Q: What does PBEsol give for cubic RaSrCaFeS6 (F-43m) (spins alternating (001) planes)?
A: The net magnetic moment μ is 0.00 μ_B/atom.

Task: estimate the BEEF-vdW result for cubic V-Co-Ga compound VCo2Ga (Fm-3m).
Answer: net magnetic moment μ 0.50 μ_B/atom
When VCo2Ga (Fm-3m) is measured, the saturation moment per atom is 0.48 μB.

Task: estimate the HSE06 result for rhombohedral NdMgPO (R-3m) (+1.6% biaxial strain in the (11-20) plane).
Answer: net magnetic moment μ 0.75 μ_B/atom

Task: estimate the MVS result for VOF2 (Imm2) (spins up-up-down-down).
Answer: net magnetic moment μ 0.00 μ_B/atom

Q: What does HSE06 give for rhombohedral strontium nickel platinum oxide (Sr3NiPtO6) (R-3c)?
A: The net magnetic moment μ is 0.18 μ_B/atom.

Q: What does PBEsol give for Ir4CoAl5 (P4/mmm) (-1.2% biaxial strain in the (001) plane)?
A: The net magnetic moment μ is 0.00 μ_B/atom.

Q: What does r²SCAN+D3(BJ) give for monoclinic vanadium nickel telluride (VNi2Te6) (C2/m) (at 6 GPa)?
A: The net magnetic moment μ is 0.22 μ_B/atom.

Task: estimate the LDA result for orthorhombic RuF2I2 (Cmmm).
Answer: net magnetic moment μ 0.00 μ_B/atom

Task: estimate the r²SCAN result for tetragonal Tl2VSiO5 (P4/nmm).
Answer: net magnetic moment μ 0.11 μ_B/atom

Q: What does OFR2 give for tetragonal Mn-Pd-Pt-Ni compound MnPd2PtNi4 (P4/mmm)?
A: The net magnetic moment μ is 0.91 μ_B/atom.

Q: What does HSE06 give for FePd2Se2 (Ibam) (-2.4% uniaxial strain along [010])?
A: The net magnetic moment μ is 0.44 μ_B/atom.

Q: What does PBEsol give for CsCl-type MnPd (remark: not the ground state)?
A: The net magnetic moment μ is 2.19 μ_B/atom.